Formula & Space group & Case & Functional & Remark & Volume [Å³ per atom] & experiment \\
\hline
Hg2Mg3Pd4 & P-3m1 & - & PET-MAD-S 1.6 (machine-learned potential) & - & 16.8 & - \\
Al5Ga3N8 & C222 & -0.75% uniaxial strain along [100] & PET-MAD-S 1.6 (machine-learned potential) & - & 8.6 & - \\
Al2Co5Zr & R-3m & - & r2SCAN & doubtful & 12.7 & - \\
AsMnSr & P4/nmm & at 4.5 GPa & r2SCAN & doubtful: the cell isn't fully relaxed & 21.8 & - \\
CoNiP2Sr & C2 & - & PBEsol & - & 16.1 & - \\
Ge2N8SiSn3 & R3m & -0.5% uniaxial strain along [1-100] & PET-OMat-S (machine-learned potential) & - & 11.5 & - \\
La2AgHg & Fm-3m & - & HSE06 & - & 29.1 & - \\
TiV4W & F-43m & - & PBEsol & - & 14.0 & - \\
Al2CoFe & I4/mmm & - & EAM (force field) & - & 13.2 & - \\
U3ReO12 & Im-3m & +2.25% biaxial strain in the (110) plane & PBEsol & - & 17.0 & - \\
B1 zirconium mononitride & - & - & BEEF-vdW & - & 12.2 & volume = 11.99 Å³/atom (diffraction) \\
1T-vanadium ditelluride & - & +1.5% biaxial strain in the (0001) plane & r2SCAN+rVV10 & - & 26.3 & unstrained VTe2 (C2/m): volume = 24.47 Å³/atom (diffraction) \\